C4H4N2O2 (Pbca): theory against experiment

Volume
- calculated, r2SCAN+rVV10: 9.6 Å³/atom
- measured: 10.21 Å³/atom (130 K, diffraction)